Within DD-r2SCANH with spin-orbit coupling, B$_2$CsNbO$_6$ in Pmn2$_1$ (r2SCAN-optimized structure) is found to have a calculated band gap of 6.4 eV. Within revPBE, Ge$_3$Ta$_5$ in I4/mcm is found to have an energy of formation of -0.3 eV/atom. Te$_3$Tl$_2$ in Cc was studied in r2SCANh, where its calculated least direct gap equals 1.37 eV. In experiments on Te3Tl2 (C2/c), the band gap is 0.7 eV (single crystal, conductivity and Hall effect). Within optB88-vdW, H$_3$O$_4$P in P2$_1$/c is found to have an energy of formation of -1.6 eV/atom. In experiments on it, the formation enthalpy is -1280 kJ/mol (298 K, thermochemical tables). La$_2$O$_6$S in C2/c was studied in B3LYP, where its energy of formation equals -2.9 eV/atom. double perovskite Ba$_2$MgO$_6$W was studied in PET-MAD, harmonic, on a structure that the potential relaxed and DFT didn't (remark: without LO-TO splitting), where its top optical phonon equals 790 cm-1. Experimentally, it has a highest zone-centre phonon of 817 cm⁻¹ (ordered perovskite, nu1 mode of WO6 octahedron, Raman). cubic O$_3$Y$_2$ in Ia$\bar{3}$ was studied in HSE, where its elastic constant C33 equals 226 GPa, its elastic constant C44 equals 76.4 GPa and its elastic constant C66 equals 76.4 GPa. In experiments on it, the C44 is 74.6 GPa (cubic). Within r2SCAN+rVV10, corrected for spin-orbit coupling, chalcopyrite CuGaTe$_2$ in I$\bar{4}$2d is found to have an energy of formation of -0.3 eV/atom. Experimentally, it has a formation enthalpy of -168.2 kJ/mol. Ba$_3$Se$_7$Th in Imm2 was studied in HSE, where its volume equals 32 Å³/atom. Within HSE06+D3, BaY2CuO5 in Pnma is found to have a lattice constant a of 12.027 Å, a lattice constant b of 5.598 Å and a lattice constant c of 7.053 Å. In the lab, BaY2CuO5 (Pnma) shows a = 12.176, b = 5.659, c = 7.133 Å (diffraction, on the paper's own axes). jalpaite (Ag$_3$CuS$_2$) was studied in LAK, where its calculated band gap equals 0.8 eV. Measurements on it find a band gap of 1.05 eV (tetragonal, 298 K, direct, approximate value). akimotoite (MgO$_3$Si) was studied in RPBE, where its energy of formation equals -2.5 eV/atom. In the lab, it shows a formation enthalpy of -1490 kJ/mol, or -3.0875 eV/atom (ilmenite, 298 K). Within GGA-PBEsol, 2H-MoSe2 in P63/mmc is found to have an energy of formation of -0.7 eV/atom. Experimentally, it has a formation enthalpy of -234.2 kJ/mol, or -0.8091 eV/atom (powder, 298.15 K, fluorine-combustion calorimetry). InKSe$_2$ in C2/c was studied in r²SCAN, where its cohesive energy equals 3.19 eV per atom. Within r2SCANh, B$_3$Ca$_4$GdO$_{10}$ in Cm is found to have a spin moment of Gd of 6.86 μB. BaS$_2$Sn in P2$_1$/c (geometry optimized at the r²SCAN+rVV10 level) was studied in HSE06 with spin-orbit coupling, where its calculated band gap equals 2.4 eV. Experimentally, it has a band gap of 2.4 eV (monoclinic).